Calculated properties

hexagonal Nb2 Ti7 (P-6m2), +0.8% [0001] uniaxial strain by DFT (PBE) => a-axis length 4.627 angstrom, lattice parameter c 8.468 angstrom, density ρ 5.509 g/cm3, mean nearest-neighbour distance 2.717 angstrom, shortest Ti–neighbor distance in the first coordination shell 2.671 angstrom, longest Ti bond length in the first coordination shell 3.029 angstrom
monoclinic Ga1 O3 Sc1 (C2/m), -3% [100] uniaxial strain by DFT (PBEsol) => a-axis length 12.42 angstrom, b-axis lattice constant 3.189 angstrom, lattice parameter c 5.998 angstrom, density ρ 4.657 g/cm3, mean nearest-neighbour distance 1.888 angstrom, shortest O–neighbor distance in the first coordination shell 1.835 angstrom
hexagonal Ag1 Au1 (P-6m2) by DFT-LDA => a-axis length 2.850 angstrom, lattice parameter c 4.685 angstrom, density ρ 15.36 g/cm3, mean nearest-neighbour distance 2.850 angstrom
monoclinic Co2 Ge8 Ni1 Pt1 (C2/m), ε_biax = -0.8% in the (001) plane by r2SCAN meta-GGA => a-axis length 13.32 angstrom, b-axis lattice constant 4.004 angstrom, lattice parameter c 7.053 angstrom, density ρ 8.524 g/cm3, mean nearest-neighbour distance 2.422 angstrom, shortest Pt–neighbor distance in the first coordination shell 2.557 angstrom
orthorhombic O8 Ta2 Ti1 V1 (Imm2) by DFT (PBE) => a-axis length 6.716 angstrom, b-axis lattice constant 6.721 angstrom, lattice parameter c 6.062 angstrom, density ρ 7.144 g/cm3, mean nearest-neighbour distance 1.994 angstrom
hexagonal Co3 Fe1 Nb2 (P63/mmc) by r2SCAN meta-GGA => a-axis length 4.889 angstrom, lattice parameter c 7.667 angstrom, density ρ 8.757 g/cm3, mean nearest-neighbour distance 2.496 angstrom
AgCuMn2Sb2 (P-4m2), +1.5% biaxial strain in the (001) plane by DFT (PBEsol) => a-axis length 4.006 angstrom, lattice parameter c 6.680 angstrom, density ρ 8.129 g/cm3, mean nearest-neighbour distance 2.708 angstrom, shortest Ag–neighbor distance in the first coordination shell 2.803 angstrom, longest Ag bond length in the first coordination shell 2.872 angstrom
trigonal As2 Be2 Ca1 (P-3m1), +2% [0001] uniaxial strain by r2SCAN meta-GGA => a-axis length 3.866 angstrom, lattice parameter c 6.935 angstrom, density ρ 3.847 g/cm3, mean nearest-neighbour distance 2.456 angstrom, shortest Ca–neighbor distance in the first coordination shell 2.969 angstrom, longest Ca bond length in the first coordination shell 2.969 angstrom; vs experiment: unstrained As2 Be2 Ca1 (P-3m1): a = 3.876 Å (Guinier powder X-ray diffraction)
Tb2MnSb2 (Cmcm) by DFT (PBE) => a-axis length 4.616 angstrom, b-axis lattice constant 8.067 angstrom, lattice parameter c 13.58 angstrom
Sc2BiFeO6 (R3) by DFT (PBEsol) => a-axis length 5.428 angstrom, lattice parameter c 14.22 angstrom, density ρ 6.190 g/cm3, mean nearest-neighbour distance 2.043 angstrom
Sr2MnBiO6 (Fm-3m) by PBE+U => a-axis length 8.207 angstrom
trigonal Se4 Sn1 Ti1 (P-3m1) by PBE+D3(BJ) => a-axis length 3.680 angstrom, lattice parameter c 11.82 angstrom, density ρ 5.778 g/cm3, mean nearest-neighbour distance 2.636 angstrom, shortest Sn–neighbor distance in the first coordination shell 2.685 angstrom, longest Sn bond length in the first coordination shell 2.685 angstrom